Simulation summary

According to rMS-RPBEl, the (0 0 1) face of zirconium nickel silicide ZrNiSi (I4/mmm, tetragonal) (film 12.9 angstroms in thickness) has a work function of 2.68 eV.
According to r²SCAN+D3(BJ), a free-standing 2D crystal of vanadium cadmium iodide VCdI4 (C2/m, monoclinic) (2-layer) has an electron affinity of 4.02 eV.
According to DFT (PBEsol), Ti3Mo3Ge2Si (P-62m, hexagonal) has a lowest optical phonon at the zone centre (negative if imaginary) of 128.6 cm⁻¹.
According to DFT-LDA, Ga8Sb7P (P3m1, trigonal) (remark: doubtful: it includes the strain energy of another functional's geometry) has an energy of formation of -0.13 eV/atom.
Experimentally, Ga2Te5 (I4/m) has a smallest direct gap of 1.36 eV (film, optical absorption corrected for scattering). At the DFT-LDA level, Ga2Te5 (Cmc21) shows a calculated smallest direct gap of 0.776 eV.
At the r²SCAN+D3(BJ) level, I incorporated on the Te sublattice (6-fold site) in Te4O9 (R-3, rhombohedral) (on 1 of 8 sublattice sites) shows a lattice constant a of 9.411 Å, a lattice constant c of 14.47 Å, a mean distance from the doped site to its 6 nearest neighbours of 2.000 Å and a change in volume per atom of 1.962 %.
At the DFT (PBEsol) level, a neutral Nb vacancy in Nb3Bi (Pm-3n) (32-atom cell, Bi-rich) shows a defect formation energy of 2.15 eV.
According to r2SCAN meta-GGA, the (1 1 0) face of intermetallic Y5PtZn4 (P4/mmm, tetragonal) (film 7.5 angstroms in thickness) has a work function of 3.57 eV.
At the HSE03 level, the (3 1 1) face of intermetallic PtAg3 (Pm-3m, cubic) (film 6.0 angstroms in thickness) (remark: doubtful: it includes the strain energy of another functional's geometry) shows a surface energy of 1.14 J/m2.
According to r2SCAN meta-GGA, a neutral Mg-on-Cd antisite (site 1 of 2) in magnesium cadmium zinc oxide Mg3Cd3Zn2O8 (Amm2, orthorhombic) (32-atom supercell, elemental reference states) (remark: doubtful: it includes the strain energy of another functional's geometry) has a defect formation energy of -3.82 eV.
At the HSE06 hybrid DFT level, a slab model of the (001) surface of nickel gallium oxide NiGaO3 (~9 Å thick ({0001} of the parent hexagonal lattice)) (remark: doubtful: this k-mesh is coarse for a metal) shows an ionization energy of 6.70 eV.
At the r²SCAN+rVV10 level, the (0001) face of intermetallic Mg3Zr4 (P6_3/m, hexagonal) (film 12.4 angstroms in thickness) shows a density of states within about 0.2 eV of the Fermi level of 0.983 states/eV per atom.
At the HSE12s level, a neutral vacancy on the Te sublattice in a sheet of Mo2Se3Te (periodic cell with 36 atoms) shows a calculated widest gap near the Fermi level of 1.435 eV and a calculated gap between filled and empty levels of 1.435 eV.
At the rVV10 level, a neutral vacancy on the Ce sublattice in CeMo2CSi2 (P4/mmm, tetragonal) (periodic cell with 24 atoms) shows a density of states within about 0.4 eV of the Fermi level of 0.924 states/eV per atom.
At the r2SCAN meta-GGA level, the hafnium titanium nitride Hf2TiN2 (C2/m, monoclinic) shows a shortest distance between two atoms of 2.044 Å.
According to HSE06 hybrid DFT, a slab model of the (100) surface of francium tin iodide Fr2SnI4 (thickness: approx. 9 Å, indexing: ordered cell, substitution: Cl for outermost I) has a calculated smallest direct gap of 1.936 eV.
At the HSE06 hybrid DFT level, SnPb5SeTeS4 (Pm) shows an energy of formation of -0.49 eV/atom.
According to PET-OMat-S (machine-learned potential), a neutral Ni vacancy (site 1 of 5) in MoNi14Ga (P4/mmm) (32-atom cell, from the pure elements) has a defect formation energy of 1.36 eV.
According to r2SCAN meta-GGA, the (1 1 0) face of intermetallic Ti2V2Ir (I4/mmm, tetragonal) (film 4.3 angstroms in thickness) has a surface energy of 2.41 J/m2.
At the DFT (PBEsol) level, the titanium vanadium nitride Ti2V2N (P4/mmm, tetragonal) shows a density of states within about 0.4 eV of the Fermi level of 0.928 states/eV per atom, a shear modulus (Hill average) of 82.97 GPa, a Young's modulus (Hill average) of 219.2 GPa, a Poisson's ratio (Hill average) of 0.321, a longitudinal speed of sound in a polycrystal of 7.587 km/s and a transverse speed of sound in a polycrystal of 3.897 km/s.
According to PET-OMat-S (machine-learned potential), the (1 1 0) face of intermetallic MoFe2Pt3 (P4/mmm, tetragonal) (film 7.6 angstroms in thickness) has a surface energy of 2.30 J/m2.
According to optB88-vdW, a neutral vacancy on the Ga sublattice (next to 2 Ga and 8 Nb) in intermetallic Nb10Ga3Sn3 (P1, triclinic) (32-atom supercell, elemental reference states) (remark: doubtful: it includes the strain energy of another functional's geometry) has a defect formation energy of 2.74 eV.
At the optB88-vdW level, the (110) surface of Hf2MnRh (P4/mmm) (4.5 Å film) shows a net moment of 0.45 μB/atom.
According to revTPSS, HfSiC2 (Pmc2_1, orthorhombic) has a calculated smallest direct gap of 0.413 eV.
According to r²SCAN+SOC, the (0 0 1) face of Pb2SSe (P4/nmm, tetragonal) (film 12.3 angstroms in thickness) has an electron affinity of 3.64 eV.
At the r²SCAN-L level, the titanium molybdenum gallium carbide TiMo2GaC2 (P6_3/mmc, hexagonal) shows a density of states within about 0.4 eV of the Fermi level of 0.448 states/eV per atom.
According to r2SCAN meta-GGA, Sr2TaNbN2O4 (I4, tetragonal) has a bulk modulus of 133 GPa.
According to r²SCAN+rVV10, the (001) surface of Pt8Ni (I4/mmm) (7.7 Å film) has a density of states within about 0.2 eV of the Fermi level of 1.203 states/eV per atom, a spin polarisation near the Fermi level of -18.24 % and a largest spin moment on one atom of 1.183 μB.
According to r2SCAN meta-GGA, Sc substituting for Hf in Cu2HfP2 (P-3m1) (1 in 6) has a substitution energy of -0.71 eV.
According to PBEsol+D3(BJ), Cu3AsS4 (P-43m, cubic) has a density of states within about 0.4 eV of the Fermi level of 0.382 states/eV per atom.
According to r2SCAN meta-GGA, Au8Ag3Al2 (Cmmm) has an energy of formation of -0.15 eV/atom.
According to HSE06 hybrid DFT, Ga substituting for B in CaPdNi3B (P6/mmm) (1 in 6) has a density of states within about 0.4 eV of the Fermi level of 0.287 states/eV per atom.